HfW3C2N2 [R-3m] / r²SCAN / calculated bandgap: 0.00 eV
L12 PuAl3, +4.5% biaxial strain in the (001) plane / WC / net spin moment: 0.00 μB per atom
orthorhombic In2AsP [Pmc2_1] / GGA-PBEsol / atomic volume: 26.8 Å3/atom
Sc2OIBr [C2/m] / r2SCAN+D3(BJ) / mass density: 4.411 g cm⁻³ / mean distance to the closest neighbouring atom: 2.371 Å / a-axis lattice constant: 19.77 Å / unit-cell edge length b: 3.734 Å / length of lattice vector c: 6.397 Å / lattice angle β of the conventional cell: 94.34 °
Sc3CoAu2 [P4/mmm] / MACE-MPA-0 (machine-learned potential) (remark: without LO-TO splitting) / maximum zone-center phonon frequency (no LO-TO splitting): 226 cm^-1
triclinic C12H8N2O4 [P-1] / HSE06+D3 / atomic volume: 9.5 Å3/atom; vs measured: volume 9.78 Å³/atom (298 K, diffraction)
CuPbMg2O4 [Pmm2] / HSE / net spin moment: 0.12 μB per atom
MgZnNa4Si2Se8 [Amm2], at 1 GPa / HSE / distance from magnesium to the furthest atom in its first coordination sphere: 2.577 Å / volumetric change: -2.632 %